First-principles data

Mo4S7Te [Cm], neutral Te-on-S antisite (site 5 of 7), 24-atom cell / DD-PBE0 / computed max. energy gap near EF 1.088 eV / computed energy of the lowest unoccupied state relative to the highest occupied state 1.088 eV
Zr2NiSi2 [C2/m], (010) surface, 5.8 Å film / DFT-HSE06 (remark: doubtful: it includes the strain energy of another functional's geometry) / surface energy γ 2.5 J/m²
MoKPO5Cl [P4/nmm] / DFT-PBEsol (remark: doubtful: the result may have an error that comes from the set-up or the analysis) / largest on-site spin moment 0.463 Bohr magnetons; vs expt.: MoKPO5Cl (C2/m): ordered moment 0.54 μB (for Mo, 1.5 K, neutron powder diffraction)
Ga4In2As5Sb [C2], P substitutional on As (PAs) (site 1 of 3), 1 in 10 / DFT (LDA) (remark: doubtful: it includes the strain energy of another functional's geometry) / substitutional energy 0.0 eV
NbO2I [Pnma] / r2SCAN+D3(BJ) / cell parameter a 20.96 Å / unit-cell parameter b 3.763 Å / unit cell dimension c 3.917 Å / ρ 5.415 g/cm³ / avg. NN distance rNN 2.143 Å / average interlayer distance d 10.48 Å
PtFeRuNb [Pmmm] / r2SCAN+rVV10 / density of electronic states g(E) within roughly 0.4 eV on either side of the Fermi level 0.581 states/eV per atom / spin polarisation of the electronic states near the Fermi level -44.43 % / largest on-site spin moment 2.927 Bohr magnetons
Zn2Cu2La [I4/mmm], neutral Zn monovacancy (VZn), 25-atom cell, from the pure elements / DFT-r2SCAN / formation energy 1.1 eV
Ta2NbCN2 [P3m1], O substituting for N (next to 6 Ta), 1 in 8 / MS-PBEl / substitutional energy -1.6 eV
ordered Al0.75Ga0.25Sb0.25As0.75 [R3m] / DFT-PBEsol / computed band gap Eg 0.5 eV
Ga2VNb3C2 [P3m1], Ge substitutional on Ga (Ge_Ga) (next to 6 Ga, 3 Nb and 3 V), 1 in 8 / r2SCAN+SOC (remark: doubtful: it includes the strain energy of another functional's geometry) / substitutional energy 0.1 eV
CdMg2S2Te [Cm] / DFT-PBEsol / density of electronic states g(E) within roughly 0.4 eV on either side of the Fermi level 0.111 states/eV per atom
La2Au4InGa3 [P-4m2], neutral Au vacancy (site 3 of 3), 30-atom cell, from the pure elements / DFT-r2SCAN / formation energy 1.6 eV
ordered SnS1.5Se0.5 [P-1] / SevenNet-0+D3(BJ) (machine-learned potential) / V/N 23 Å^3/atom
HgCd2SSe2 [P3m1] / HISS / computed max. energy gap near EF 1.251 eV / computed energy of the lowest unoccupied state relative to the highest occupied state 1.251 eV
CrW [P4/nmm] / DFT-r2SCAN / cell parameter a 3.021 Å / unit cell dimension c 6.033 Å / ρ 14.22 g/cm³ / avg. NN distance rNN 2.578 Å / minimum distance between any two atoms 2.563 Å
cubic Ti2C, S substitutional on C (SC), 25% S / rSCAN / density of electronic states g(E) within roughly 0.4 eV on either side of the Fermi level 0.760 states/eV per atom